C14 Laves phase TiFe2 [P63/mmc], +1% equibiaxial strain in (11-20); MACE-MPA-0 (machine-learned potential); average volume per atom 13 A^3/atom; vs experiment: unstrained TiFe2 (P63/mmc): volume = 13.00 Å³/atom (diffraction)
Ge1 Hf1 O8 Si2 [Cmm2]; SevenNet-0+D3(BJ) (machine-learned potential); average volume per atom 9 A^3/atom
Cl3 I2 Na5 [C2/m], +0.5% equibiaxial strain in (001); DFT-PBE; E_strained − E_unstrained 0.030 meV per atom; average in-plane stress (tensile positive) 0.176 GPa
Mo1 O6 Te1, free-standing 2D crystal; DFT-PBEsol (remark: doubtful: the gap is so narrow that the bands may be crossed or inverted); calculated energy gap 0.1 eV
Ga4Te2SeS [P3m1]; PBEsol+D3(BJ) (remark: doubtful: the gap is so narrow that the bands may be inverted); hole conductivity effective mass (directional harmonic mean) 0.174 m_e
P2 Ta1 V1 [C2], +0.5% equibiaxial strain in (001); DFT-r2SCAN; average volume per atom 15 A^3/atom
cubic CsPbBr3 [Pm-3m]; GLLB-SC; hole conductivity effective mass (directional harmonic mean) 0.201 m_e; vs experiment: CsPbBr3 (Pnma): hole mass = 0.26 m_e (angle-resolved photoelectron spectroscopy)
S1 Se1 W1, free-standing 2D crystal, strained -0.8% along both in-plane axes; Stillinger-Weber (force field); minimum optical phonon frequency ω_min at the Γ point (imaginary modes negative) 201.6 cm⁻¹
Co1 Mn1 Ni1 Pt1 [Imma], -1% equibiaxial strain in (001); MACE-MPA-0 (machine-learned potential); average volume per atom 13 A^3/atom
B2 Cl8 Mg1 [P-3m1]; PBE+D3(BJ); me* 0.75 m_e
Al2 Ga1 In1 O6 [R3]; DFT-PBE; a-axis length 5.069 Å; c-axis length 13.49 Å; density 5.549 g cm⁻³; mean nearest-neighbour distance 1.926 Å; min. Ga–1NN distance 1.980 Å; distance from gallium to the furthest atom in its first coordination sphere 2.095 Å
Ag2 Ba1 Te4 Zr1 [Cmm2], +2% [100] uniaxial strain; SevenNet-l3i5 (machine-learned potential); E_strained − E_unstrained 0.757 meV per atom; applied uniaxial stress (σ > 0 for tension) 0.373 GPa